Computed values

Formula  Symmetry  System  Functional  Remark  Result  expt.
ScInN2  P3m1  under 6 GPa  GW (G₀W₀@LDA)  -  computed lowest direct bandgap 2.385 eV  -
Mg3PAs  Pmm2  biaxially strained by +2% in the (001) plane  PBEsol  doubtful  static k value 13.9  -
In3GaSe4  P3m1  -  PBE+D3(BJ)  -  incompressibility 28 GPa  -
Pb3Y  Pm-3m  -  r2SCAN+rVV10  -  computed band gap 0.00 eV  band gap = 0 eV (L1_2, a metal, no gap)
Cu2ZnSnS4  I-42m  -  MACE-MPA-0 (machine-learned potential)  -  total energy with respect to the Pmn21 structure -5.78 meV atom⁻¹  -
NiO (nickel(II) oxide)  R-3m  -  SevenNet-0 (machine-learned potential)  -  average volume per atom 9.4 Å³ per atom  NiO (Fm-3m): volume = 9.08 Å³/atom (diffraction)
half-Heusler yttrium palladium bismuthide  -  -  revPBE  -  VRH shear modulus G 35.32 GPa; Young's modulus (Voigt–Reuss–Hill average) 91.34 GPa; C11 117.0 GPa; C12 51.95 GPa; C44 37.33 GPa; Poisson's ratio ν_H in the Hill approximation 0.293  -
3C-silicon carbide  -  -  r²SCAN  doubtful: it includes the strain energy of another functional's geometry  total energy with respect to the P-6m2 structure -509.3 meV atom⁻¹  -
TiSiO4 (titanium orthosilicate)  Pnc2  biaxially strained by -1% in the (001) plane  rigid-ion Morse (force field)  doubtful: it relaxed to a cell whose proportions differ from the given one's by over 8%  average volume per atom 9.7 Å³ per atom  -
AuLi2P  P6_3/mmc  (0001) plane strained biaxially by +2.4%, remaining dimensions unchanged  PBEsol  without LO-TO splitting  top zone-centre optical mode 429 1/cm  -
PtMnAs  F-43m  AFM, alternating (001) planes  PBEsol  -  DOS near E_F (about ±0.4 eV) 0.485 states/eV per atom; maximum local spin moment 3.797 Bohr magnetons; energy referenced to the solution from a ferromagnetic initial guess 135.8 meV per Mn atom  -
GaSc5N6  P4/mmm  biaxially strained by +2% in the (001) plane  MACE-MPA-0+D3(BJ) (machine-learned potential)  -  ΔE vs. the undeformed cell 10.53 meV atom⁻¹; mean in-plane normal stress in the tension-positive convention 7.298 GPa  -
BiZrBaNaO6  F-43m  -  PBE0@PBE  -  computed lowest direct bandgap 3.843 eV  -
demicheleite-(I) (BiSI)  Pnma  -1.5% uniaxial strain along [100]  HSE06@PBE  -  computed band gap 2.49 eV  unstrained BiSI (Pnma): band gap = 1.5 eV (powder, room-temperature diffuse reflectance)
Hg4CoNd  P2_1/m  -  PBE  -  lattice parameter a 4.322 Å; length of lattice vector b 7.772 Å; unit cell dimension c 8.461 Å; angle β between the conventional lattice vectors a and c 104.6 deg  -
AlInMgO4  R3m  -  r²SCAN  -  computed lowest direct bandgap 3.516 eV  -
TaAsI  P-6m2  -  r2SCAN+D3(BJ)  -  average volume per atom 23.8 Å³ per atom  -
HfZrO4  Cmmm  +3% uniaxial strain along [100]  GW (G₀W₀@LDA)  -  computed band gap 5.32 eV  -
NiCo4Si10  R-3m  biaxially strained by +2% in the (0001) plane  PBEsol  -  strain perpendicular to the (0001) plane -1.361 %  -
Ge2SSe  Pmn21  -3% biaxial strain in the (010) plane  rev-vdW-DF2  -  ΔE vs. the undeformed cell 14.39 meV atom⁻¹; mean in-plane normal stress in the tension-positive convention -3.564 GPa  -
ScBiSe2Te  -  two-dimensional crystal  revTPSS  -  ionization potential (IP) 5.93 eV  -
V3ScAs5  P-62m  under 2 GPa  MACE-MPA-0 (machine-learned potential)  -  average volume per atom 24.4 Å³ per atom  -
CoIrAl5  Cm  -  PBE  -  average volume per atom 14.3 Å³ per atom  -
FeB-type TiSi  Pnma  -  LDA  -  average volume per atom 14.1 Å³ per atom  -